DFT results

B1 lead sulfide by HSE06 → unit cell dimension a 5.969 Å; vs experimental value: a = 5.936 Å (cubic, 299 K)
skutterudite cobalt triarsenide by LAK → bulk modulus B0 102 GPa; vs experimental value: bulk modulus = 101 GPa (skutterudite)
tetraindium triselenide in Pnnm by BLYP (remark: it relaxed far from the starting structure) → cell volume per atom 33.9 Å³ per atom
TbPO4 in I41/amd by LAK → bulk modulus B0 154 GPa
Tb3Fe5O12 in Ia-3d by HSE06+D3 (remark: 4f levels left out) → theoretical Eg (direct) 3.28 eV
filled skutterudite LaFe4Sb12 by PBEsol → longitudinal acoustic velocity (vL) 4.73 km/s, shear wave velocity 2.76 km/s, Debye temperature TD 324 K; vs experimental value: longitudinal speed of sound = 4.6 km/s (skutterudite, 298 K, 99% dense), transverse speed of sound = 2.71 km/s (skutterudite, 298 K, 99% dense), Debye temperature = 314 K (polycrystal, calorimetric, relaxation calorimetry)
V2CAs in P6_3/mmc by rVV10 → formation energy per atom -0.44 eV/atom
CuFeS2 in I-42d by rev-vdW-DF2 (remark: in its own antiferromagnetic order) → net magnetic moment μ 0.00 μ_B/atom